rutile GeO2 (space group P42/mnm), (100) surface, 11.1 Å film by GGA-PBEsol => ionization potential (IP) 8.3 eV
CSi3 (space group #156) by r2SCAN+rVV10 => DOS near EF (about ±0.2 eV) 0.185 states/eV per atom, mean Fermi velocity ⟨vF⟩ 4.751 10⁵ m/s
SrSnSe2 (space group #166), (11-20) face, 8.8 Å film by GGA-PBE => mean distance to the closest neighbouring atom 2.847 Å, separation of the film's two opposite outermost atomic planes 6.630 Å, minimum distance between any two atoms 2.780 Å
ZrPtGe2 (space group #31), (100) face, 8.2 Å film by GGA-PBE => specific surface energy 1.1 J/m^2
Na2AuSn (space group #216), neutral gold vacancy (V(Au)), 32-atom cell, from the pure elements by WC (remark: doubtful: it includes the strain energy of another functional's geometry) => ΔEf 1.5 eV
SiGe (space group #187), substitutional manganese impurity at the silicon site (Mn(Si)), 1 in 18 by r²SCAN (remark: doubtful: it includes the strain energy of another functional's geometry) => substitutional energy 1.5 eV
YTiSi (space group #129) by BLYP => computed electronic band gap 0.0 eV
NbW2S6, substitutional bismuth impurity at the sulfur site (Bi(S)) (next to 1 Nb and 2 W) in a sheet, 1 in 30 by r²SCAN => substitutional energy 2.6 eV
WMoN2 (space group #25), neutral hydrogen interstitial defect (H(i)), 32-atom cell by GGA-PBE => DOS near EF (about ±0.4 eV) 0.490 states/eV per atom
TiSSe (space group #156) by SevenNet-0 (machine-learned potential) (remark: doubtful: it includes the strain energy of another functional's geometry) => enthalpy of formation -1.2 eV per atom
In4AsSb2P (space group Pm) by r²SCAN => computed energy gap between occupied and unoccupied states 0.043 eV
VNbO5 (space group #10) by PET-OMat-S (machine-learned potential) => volume 17 Å^3/atom
Pb2SSe (space group #129), (100) face, 6.4 Å film by HSE06@PBE => computed smallest direct gap 1.442 eV [experiment: bulk PbS0.5Se0.5 (alloy, Fm-3m): band gap = 0.33 eV (300 K)]
TaVMoWO11 (space group #160) by r2SCAN+rVV10 (remark: doubtful) => directional harmonic mean hole mass ⟨1/mh*⟩⁻¹ 2.561 m₀
HfSi4C5 (space group #82), (100) face, 10.6 Å film by SevenNet-0 (machine-learned potential) => specific surface energy 3.4 J/m^2
Cu (space group #225), substitutional cobalt atom (Co(Cu)), 1 in 27 by GGA-PBEsol => cell parameter a 3.567 Å, mean dopant-site bond length (CN = 12) 2.510 Å, change in cell volume per atom -0.325 %
beta-GaS (space group #194), two-dimensional (2D) nanosheet, 2 layers by HSE06@PBE => computed smallest direct gap 3.137 eV [experiment: bulk GaS (P63/mmc): smallest direct gap = 2.79 eV (powder, diffuse reflectance)]
HfMoSi (space group Pnma), (100) surface, 13.8 Å film by GGA-PBEsol => mean distance to the closest neighbouring atom 2.553 Å, separation of the film's two opposite outermost atomic planes 12.69 Å, minimum distance between any two atoms 2.398 Å
BaSrTi2O6 (space group #225) by rigid-ion Morse (force field) => volume 12 Å^3/atom
HfZrCrN3 (space group #156), neutral chromium-on-zirconium antisite (Cr(Zr)), 24-atom cell, from the pure elements by rSCAN (remark: doubtful: it includes the strain energy of another functional's geometry) => ΔEf 2.6 eV
WTiSiGe (space group #25), neutral germanium-on-tungsten antisite (Ge(W)), 32-atom cell, from the pure elements by r2SCAN+rVV10 (remark: doubtful: it includes the strain energy of another functional's geometry) => ΔEf 1.1 eV
Ga3PAs2 (space group #31), (100) face, 7.9 Å film by WC => electron affinity (EA) 4.1 eV
TiSiC2 (space group #160), substitutional antimony impurity at the silicon site (Sb(Si)), 1 in 7 by r²SCAN (remark: doubtful: the moment doesn't fit the electron count, so bands are partly filled on this k-mesh) => total magnetic moment per cell 0.558 μB, largest atomic spin magnetic moment 0.044 μB
WSeTe, sheet by vdW-DF-cx (remark: doubtful) => ionization potential (IP) 5.5 eV